ordered Ta₀.₅Nb₀.₅Pd₂ [Cmmm, orthorhombic] by r²SCAN → maximum first-shell bond length around niobium 2.838 Å
ScBiSe3 [P21/m] by r²SCAN → mh* (harmonic average over directions) 0.503 m0, G_Hill 14.47 GPa, Hill-averaged Young's modulus 37.23 GPa, Poisson's ratio (Hill) 0.286, polycrystalline longitudinal sound velocity 2.899 km/s
pyrochlore In₂Si₂O₇, biaxial ε∥ = +2%, (001) plane by r²SCAN → electron effective mass m* 0.29 m0
As2 B1 Ga2 Sb1 [P3m1, trigonal] by GGA-PBEsol → stiffness matrix element C44 36.07 GPa, Poisson's ratio (Hill) 0.262, Vickers hardness HV from an empirical formula 6.452 GPa, polycrystalline longitudinal sound velocity 4.919 km/s, polycrystalline shear wave velocity 2.794 km/s, Debye temperature from elastic constants 333.5 K
TaAlGe [I4mm] by HSE06 → ΔEf -0.13 eV/atom
Hg2Cd3Te5 [R3m], +2% biaxial strain in the (11-20) plane by BLYP+D3(BJ) → V/N 35.7 Å3/atom
Ca1 Pt1 Si3 [Cmmm, orthorhombic] by GGA-PBEsol → ΔEf -0.65 eV/atom
CrCl2 [Cmc21] by HSE06+D3 (remark: not the ground state) → G_Hill 9.21 GPa, Hill-averaged Young's modulus 23.41 GPa, Poisson's ratio (Hill) 0.271
Ag2CdSiSSe3 [Cm] by MACE-MPA-0 (machine-learned potential) → G_Hill 12.83 GPa, Hill-averaged Young's modulus 35.22 GPa, Poisson's ratio (Hill) 0.372, polycrystalline longitudinal sound velocity 3.540 km/s, polycrystalline shear wave velocity 1.596 km/s, Debye temperature from elastic constants 181.4 K
C10H12N2 [Cc], at 1 GPa by r2SCAN0 → computed VBM–CBM gap 4.67 eV
Ag2 Bi1 In5 Ni2 [P3m1, trigonal] by SG4 → average DOS within approximately ±0.2 eV of the Fermi level 0.475 states/eV per atom
B2 Ba1 O7 Sc2 [Cmcm, orthorhombic] by HSE06 → V/N 13.7 Å3/atom
Mg2 O5 Sc2 [P6₃/mmc, hexagonal], ε_[1-100] = -3%, uniaxial by GGA-PBEsol → computed direct band gap 3.380 eV
Al2 C1 Ga1 [P6₃/mmc, hexagonal] by MACE-MPA-0 (machine-learned potential) (remark: without LO-TO splitting) → maximum zone-center phonon frequency (no LO-TO splitting) 492 cm^-1
Al1 Cu1 O1 Te1 [P4/nmm, tetragonal] by r2SCAN+D4 (remark: doubtful: it includes the strain energy of another functional's geometry) → ΔEf -1.12 eV/atom
ordered In₀.₅Ga₂.₅BP₄ [R3m, rhombohedral] by r²SCAN → ΔEf -0.27 eV/atom
Cd2NF [Fd-3m], on the lattice of Ca2NF by r²SCAN → average DOS within approximately ±0.4 eV of the Fermi level 0.260 states/eV per atom
Co3 Se6 V1 [R-3, rhombohedral] by HSE06 → computed VBM–CBM gap 0.00 eV
L12 TiPt₃ [Pm-3m, cubic] by LDA → V/N 14.6 Å3/atom; vs experiment: volume = 14.80 Å³/atom (diffraction)
Ag1 Cr1 Zr2 [P4/mmm, tetragonal], under biaxial strain of +2% in the (001) plane, other dimensions fixed by SevenNet-l3i5 (machine-learned potential) → elastic strain energy 12.10 meV atom⁻¹, mean in-plane normal stress in the tension-positive convention 4.900 GPa
Mg1 Mn1 O2 [P2₁/m, monoclinic] by r²SCAN → lattice parameter a 7.429 Å, b 3.053 Å, lattice parameter c 7.518 Å, volumetric mass density 4.598 g/cc, mean nearest-neighbor separation 2.121 Å, β angle of the conventional unit cell 109.5 deg
rutile VO₂ [P4₂/mnm, tetragonal] by PET-OMat-S (machine-learned potential) → V/N 10.3 Å3/atom; vs experiment: volume = 9.77 Å³/atom (diffraction)
ordered Sn₀.₇₅Ge₀.₂₅Te [P2/c, monoclinic], ε_[001] = +3%, uniaxial by mTASK → onset energy of strong light absorption (abs. coeff. 10/μm) 1.012 eV, R(589 nm) 66.70 %, n at 589 nm 5.079, extinction coefficient κ (λ = 589 nm) 4.905, n at 193 nm 0.784, extinction coefficient κ (λ = 193 nm) 1.364
B2 Ce3 N3 Ni2 [I4/mmm, tetragonal] by r²SCAN → average DOS within approximately ±0.2 eV of the Fermi level 0.968 states/eV per atom